DFT results

formula  space group  expt.  functional  remark  E_form [eV per atom]
NbWSeTe3  #156  -  rVV10  -  -0.3
Co4AlInGaGe  #25  -  hybrid DFT (HSE06)  doubtful  -0.1
Ti6Cd2Cu  #69  -  WC  -  -0.1
stannite-type CZTS  -  Cu2ZnSnS4 (I-4): formation enthalpy -468 kJ/mol (at 298 K, by reaction calorimetry from simple sulphides)  PET-OMAD-S (machine-learned potential)  -  -0.5
AgCoP  #129  -  hybrid DFT (HSE06)  -  -0.1
CsRbTlInO4  #10  -  r²SCAN+D4  -  -1.4
Li2PbI4  #12  -  PET-MAD-S 1.6 (machine-learned potential)  -  -1.2
SrTiF6 (strontium hexafluorotitanate)  #225  -  DFT (PBEsol)  -  -3.7
LaIrSb  #194  -  PET-OMat-S (machine-learned potential)  -  -0.8
BaSr2CaS4  #10  -  DFT (r2SCAN)  -  -2.4
CoSi (cobalt monosilicide)  #194  CoSi (FeSi type, P213): formation enthalpy -24 kcal/mol  AM05  doubtful: it includes the strain energy of another functional's geometry  -0.4
LiFe2IO6  R3  -  r²SCAN+rVV10  -  -1.3
CaBe5P4  #164  -  DFT-LDA  -  -0.5
RbZnSb  #216  -  r²SCAN+D3(BJ)  -  -0.1
Mg2PbS3  P-3m1  -  DFT-LDA  doubtful: it includes the strain energy of another functional's geometry  -1.2
Ca2AuN  #160  -  DFT (r2SCAN)  -  -0.9
Hf2TlN  #194  -  DFT (PBEsol)  -  -1.0
Cu2Si  #189  -  AM05  -  -0.1
HfPt2S4Se2  P-3m1  -  rVV10  -  -0.8
Ti3RePt2  #123  -  hybrid DFT (HSE06)  -  -0.9
Cd2HgZnSe4  R3m  -  optB88-vdW  doubtful: it includes the strain energy of another functional's geometry  -0.5
Ge3As4  #215  -  rev-vdW-DF2  -  0.0
CaB2S4  #66  -  r²SCAN+D3(BJ)-ATM  -  -1.1
CrNiP  #189  -  rMS-RPBEl  -  -0.5
ordered AlP0.8As0.2  #44  -  PET-MAD-S 1.6 (machine-learned potential)  -  -0.7
BaSrMo2O8  #6  -  r²SCAN+rVV10  doubtful: it includes the strain energy of another functional's geometry  -2.7
YInGaAlP4  #6  -  PET-OMAD-S (machine-learned potential)  -  -0.5
WFeCoSi  #216  -  DFT-LDA  doubtful: it includes the strain energy of another functional's geometry  -0.2
Na2S3  Fdd2  Na2S3 (phase not stated): formation enthalpy -103.4 kcal/mol (298 K)  DFT (r2SCAN)  -  -0.8
Ti4Ir  I4/m  -  MACE-MPA-0 (machine-learned potential)  -  -0.5
Mn4Ru2AlGa5  #107  -  optB88-vdW  not the ground state; doubtful: it includes the strain energy of another functional's geometry  -0.1
LiInSSe  #24  -  hybrid DFT (HSE06)  -  -1.0